Simulation summary

When CoPt<sub>2</sub>Ni [P3m1] is calculated with PET-OMat-S (machine-learned potential) (remark: without LO-TO splitting), the top optical phonon is 279 cm-1. When Mo<sub>2</sub>RhPt [Pmm2] (under biaxial strain of -0.8% in the (100) plane) is calculated with MACE-MPA-0 (machine-learned potential), the energy relative to the unstrained cell is 2.492 meV/atom and the mean in-plane stress, positive in tension is -3.342 GPa. We ran rigid-ion Morse (force field) on BaSrTi2O6 [I4mm] (-1% biaxial strain in the (100) plane) (remark: doubtful) and found that its energy relative to the unstrained cell is 2.797 meV/atom and its mean in-plane stress, positive in tension is -3.643 GPa. When PtNi7Ge7Si [Cm] is calculated with r2SCAN, the density of states within about 0.4 eV of the Fermi level is 0.295 states/eV per atom. We ran HSE06 on TiPBr [P3m1] and found that its calculated smallest direct gap is 2.029 eV. As measured, ZrCo2 (Fd-3m) has a volume of 13.89 Å³/atom (diffraction). When ZrCo2 [Fd-3m] is calculated with r2SCAN, the volume is 13.3 Å³/atom. As measured, unstrained TiO2 (anatase, I41/amd) has a hole mass of 0.8 m_e (298 K). We ran vdW-DF-cx on columbite titanium(IV) oxide ([010] axis strained uniaxially by -1%) and found that its hole mass (harmonic mean over directions) is 2.049 m_e. When CoGaAl [F-43m] is calculated with optB86b-vdW, the calculated band gap is 0.00 eV. We ran MACE-MPA-0+D3(BJ) (machine-learned potential) on LaScHf<sub>2</sub>O<sub>7</sub> [C2] and found that its volume is 15.5 Å³/atom. When NaMgAs [P4/nmm] (under biaxial strain of +2.4% in the (001) plane) is calculated with revPBE+D3(BJ) (remark: without LO-TO splitting), the top optical phonon is 315 cm-1. When ZrSiC<sub>2</sub> [P6<sub>3</sub>mc] is calculated with PET-OMat-S (machine-learned potential), the energy of formation is 0.03 eV/atom. When antiperovskite Ca<sub>3</sub>SnO [Pm-3m] is calculated with rSCAN (remark: doubtful: it includes the strain energy of another functional's geometry), the energy of formation is -1.82 eV/atom. When Ta3Ge2Si4 [C2] (-2% uniaxial strain along [100]) is calculated with PBE, the longest distance from Ta to its first shell of neighbours is 3.312 Å and the mean transverse strain is 0.364 %. When InAl<sub>2</sub>Sb<sub>2</sub>As [P3m1] (at 6 GPa) is calculated with LDA, the hole mass (harmonic mean over directions) is 0.161 m_e. We ran PET-OMat-S (machine-learned potential) on Cd<sub>6</sub>SSe<sub>4</sub>Te [P3m1] and found that its volume is 30.3 Å³/atom. When LiPTeO<sub>6</sub> [Imma] is calculated with PBEsol (remark: doubtful), the hole mass (harmonic mean over directions) is 2.080 m_e. We ran MACE-MPA-0 (machine-learned potential) on CaFe<sub>2</sub>PAs [I4mm] (uniaxial ε_[100] = -3%, ε<sub>⊥</sub> = 0) and found that its energy relative to the unstrained cell is 9.650 meV/atom and its uniaxial stress, positive in tension is -6.856 GPa. When Co2Pd [P-3m1] (+0.75% biaxial strain in the (0001) plane) is calculated with PBE, the net moment is 1.26 μB/atom. We ran RPBE on cubic perovskite lead metastannate (remark: doubtful: it includes the strain energy of another functional's geometry) and found that its energy of formation is -1.16 eV/atom. When Al<sub>3</sub>NPAs [P3m1] is calculated with PBE, the density is 3.090 g/cm³, the mean distance to the nearest neighbour is 2.173 Å, the lattice constant a is 3.686 Å, the lattice constant c is 9.170 Å and the mean distance from the Al site to its first shell of neighbours is 2.263 Å. When bismuth orthotantalate [I4<sub>1</sub>/amd] is calculated with LDA (remark: doubtful: it includes the strain energy of another functional's geometry), the energy of formation is -2.37 eV/atom. We ran SevenNet-l3i5 (machine-learned potential) on Zn<sub>7</sub>S<sub>2</sub>Se<sub>5</sub> [R3m] ([0001] axis strained uniaxially by +0.75%) and found that its volume is 22.7 Å³/atom. Measurements on unstrained SiC (cubic, F-43m) find a smallest direct gap of 6.0 eV (300 K). When 4H-carborundum (under biaxial strain of +0.5% in the (10-10) plane) is calculated with PBE0@PBE, the calculated smallest direct gap is 5.013 eV. When SrLaInO<sub>4</sub> [I4mm] is calculated with PBE, the mean electron mass is 0.37 m_e.